DFT results

[DFT-PBEsol] monoclinic YCuSe2 (space group P21/c): hole eff. mass (directional harmonic avg.) = 0.292 m_e
[optB88-vdW] TiO2-II: theoretical band gap Eg = 2.6 eV; vs experiment: TiO2 (Pbcn): band gap = 3.18 eV (powder, nanostructure, valence-loss EELS and UV-VIS diffuse reflectance)
[SevenNet-0 (machine-learned potential)] cubic CsRbSnCl6 (space group F-43m): formation energy = -1.6 eV atom⁻¹
[DFT-PBE] trigonal ordered Ga0.5Al0.5N (space group P3m1), +2.25% biaxial strain in the (0001) plane: energy difference ΔE with respect to the unstrained lattice = 14.13 meV atom⁻¹, average in-plane stress (σxx + σyy)/2 (tensile > 0) = 8.804 GPa
[DFT-PBEsol] hexagonal TaWCo6 (space group P-6m2), -0.75% biaxial strain in the (11-20) plane: density of states within about 0.2 eV of the Fermi energy = 0.935 states/eV per atom, energy difference ΔE with respect to the unstrained lattice = 2.209 meV atom⁻¹, average in-plane stress (σxx + σyy)/2 (tensile > 0) = -4.252 GPa
[MACE-MPA-0+D3(BJ) (machine-learned potential)] ScCu2InO4 (space group P-3m1), -1% uniaxial strain along [1-100]: atomic volume = 13 Å³ per atom
[DFT-PBE] hexagonal HfMn6SiP3 (space group P-6m2): largest local magnetic moment (spin contribution) = 2.040 μ_B
[PBE+D3(BJ)] CdIn2Se4 (space group I-4m2): atomic volume = 25 Å³ per atom
[PBE+D4] orthorhombic Rb2S3 (space group Cmc21): atomic volume = 30 Å³ per atom; vs experiment: volume = 30.28 Å³/atom (diffraction)
[hybrid DFT (HSE06)] wurtzite BP, -1.5% uniaxial strain along [11-20]: theoretical minimum direct band gap = 3.450 eV; vs experiment: BP (F-43m): smallest direct gap = 4.25 eV (film, photo- and electroreflectance)
[DFT-PBEsol] cubic NaBaZrTaO6 (space group F-43m): atomic volume = 13 Å³ per atom
[GFN1-xTB (tight binding)] monoclinic GaAl5P5N (space group Cm) (remark: without LO-TO splitting): highest optical phonon frequency at Γ = 428 cm⁻¹
[GFN1-xTB (tight binding)] WS3 (space group Imma), +1% biaxial strain in the (010) plane: atomic volume = 20 Å³ per atom
[PET-OMat-S (machine-learned potential)] trigonal K2TiF6 (space group P-3m1): atomic volume = 16 Å³ per atom; vs experiment: volume = 14.63 Å³/atom (diffraction)
[HSE06@PBE] Na2CdSnSe4 (space group I-42m), on the lattice of Na2CdSnTe4: theoretical minimum direct band gap = 2.101 eV
[DFT-PBEsol] rhombohedral ordered Ge0.2Si0.8 (space group R3m), +1% uniaxial strain along [0001]: hole eff. mass (directional harmonic avg.) = 0.187 m_e, energy difference ΔE with respect to the unstrained lattice = 1.114 meV atom⁻¹, uniaxial tensile stress (negative in compression) = 1.732 GPa
[DFT-PBE] Hf5NbN6 (space group C2/m), +1.5% biaxial strain in the (001) plane: density of states within about 0.4 eV of the Fermi energy = 0.308 states/eV per atom, energy difference ΔE with respect to the unstrained lattice = 7.628 meV atom⁻¹, average in-plane stress (σxx + σyy)/2 (tensile > 0) = 7.071 GPa
[DFT-PBE] MgZn2O3 (space group Imm2), at 20 GPa: hole eff. mass (directional harmonic avg.) = 0.748 m_e
[DFT-PBE] rhombohedral LaYAl2O6 (space group R32), +2.4% biaxial strain in the (0001) plane, other dimensions held: average nearest-neighbor distance ⟨dNN⟩ = 2.037 Å, min. Y–1NN distance = 2.319 Å, first-shell Y bond distance (max.) = 2.319 Å
[PBE+D3(BJ)] rhombohedral ReSTe (space group R3m), on the lattice of WSTe: theoretical band gap Eg = 0.0 eV
[DFT-PBEsol] tetragonal MnFe2Ni3 (space group P4/mmm), +1% biaxial strain in the (001) plane, other dimensions held: density of states within about 0.2 eV of the Fermi energy = 1.017 states/eV per atom, spin polarisation of the electronic states near the Fermi level = 22.62 %, largest local magnetic moment (spin contribution) = 2.543 μ_B, energy difference ΔE with respect to the unstrained lattice = 2.774 meV atom⁻¹, average in-plane stress (σxx + σyy)/2 (tensile > 0) = 4.311 GPa
[hybrid DFT (HSE06)] hexagonal CsCrCl3 (space group P63/mmc), on the lattice of CsCuCl3: magnetization M = 0.8 Bohr magnetons per atom
[PBE+D3(BJ)] orthorhombic ordered RuBr1.5I1.5 (space group Amm2): density of states within about 0.2 eV of the Fermi energy = 0.765 states/eV per atom
[rSCAN] cubic BaSi2 (remark: doubtful: it includes the strain energy of another functional's geometry): formation energy = -0.4 eV atom⁻¹; vs experiment: BaSi2 (Pnma): formation enthalpy = -140 kJ/mol (powder, Knudsen effusion vapour pressures)